Calculated properties

## hcp Re (P63/mmc), at 2.5 GPa
optB88-vdW results
volume: 14.8 Å3/atom
measured: Re (P63/mmc) at ambient pressure: volume 14.71 Å³/atom (diffraction)

## Sr2HfMnO6 (No. 123), +1.5% axial strain in the [100] direction
GGA-PBEsol results
remark: not the ground state
volume: 12.5 Å3/atom

## PbSi2C3 (P3m1)
GGA-PBE results
volume: 13.1 Å3/atom

## MoPtS3Se (No. 6)
rVV10 results
volume: 20.0 Å3/atom

## Sc5InN6 (P2/m), +1% uniaxial strain along [010]
GGA-PBE results
volume: 11.9 Å3/atom

## Ca3PbF8 (No. 221)
SevenNet-0 (machine-learned potential) results
volume: 14.9 Å3/atom

## TaSe2 (No. 194)
r²SCAN+D3(BJ) results
volume: 22.3 Å3/atom
measured: volume 21.58 Å³/atom (diffraction)

## Li8SiGeO8 (Amm2), +0.5% uniaxial strain along [010]
GGA-PBE results
volume: 9.6 Å3/atom

## Pb2ZrTiO6 (I4/m)
MACE-MPA-0 (machine-learned potential) results
volume: 13.6 Å3/atom

## Ag (No. 225)
EAM (force field) results
volume: 17.1 Å3/atom
measured: volume 17.05 Å³/atom (293 K, diffraction)

## NaSn2As2 (R-3m), +1.2% uniaxial strain along [1-100]
PW91 results
volume: 27.4 Å3/atom
measured: unstrained NaSn2As2 (R-3m): volume 25.55 Å³/atom (diffraction)

## Ag3In3Sn2 (No. 25), at 4 GPa
PET-OMAD-S (machine-learned potential) results
volume: 21.0 Å3/atom

## WGe (No. 187)
GGA-PBE results
volume: 16.1 Å3/atom

## 2H delafossite CuInO2, -1.2% (0001) biaxial strain
r²SCAN+rVV10 results
volume: 13.3 Å3/atom
measured: unstrained CuInO2 (R-3m): volume 13.60 Å³/atom (diffraction)

## CdZn3Te4 (No. 38), +0.8% axial strain in the [001] direction
GGA-PBE results
volume: 31.0 Å3/atom

## ThPt3 (Pm-3m)
LDA results
volume: 17.9 Å3/atom

## Ti3W9Al4 (No. 5), +0.8% (001) biaxial strain
EAM (force field) results
volume: 17.2 Å3/atom

## RuNi (No. 166), +0.8% (0001) biaxial strain
PET-OMat-S (machine-learned potential) results
volume: 12.6 Å3/atom

## HfNbSi2O8 (P2)
PET-OMAD-S (machine-learned potential) results
volume: 10.7 Å3/atom

## Ga7AlSb8 (No. 25)
GGA-PBEsol results
volume: 28.6 Å3/atom

## LaYNi2Se6 (No. 123)
PET-MAD-S 1.6 (machine-learned potential) results
volume: 20.9 Å3/atom

## NiAsP3 (P-1)
GGA-PBE results
volume: 16.8 Å3/atom

## Ge4SSeTe2 (No. 6), -1.6% (001) biaxial strain
optB88-vdW results
volume: 26.5 Å3/atom

## PtAuNi2Si4 (No. 6)
revPBE results
volume: 14.6 Å3/atom

## TaNbO5 (P2/m), -1% biaxial strain in the (010) plane
GGA-PBEsol results
volume: 12.1 Å3/atom

## BaSrTi2O6 (No. 8)
SevenNet-l3i5 (machine-learned potential) results
volume: 12.9 Å3/atom

## GeHfO4 (No. 65)
GGA-PBE results
volume: 11.3 Å3/atom
measured: GeHfO4 (I41/a): volume 10.34 Å³/atom (diffraction)

## CoNiCu (No. 44), +3% (100) biaxial strain
EAM (force field) results
volume: 11.7 Å3/atom

## Ta2NbMoP4 (No. 6)
PET-OMat-S (machine-learned potential) results
volume: 15.9 Å3/atom

## SiGe (No. 8)
GGA-PBEsol results
volume: 21.5 Å3/atom

## MoWSe2Te2 (No. 156)
rev-vdW-DF2 results
volume: 22.9 Å3/atom

## Sb2GaP2As (P3m1)
GGA-PBE results
volume: 30.6 Å3/atom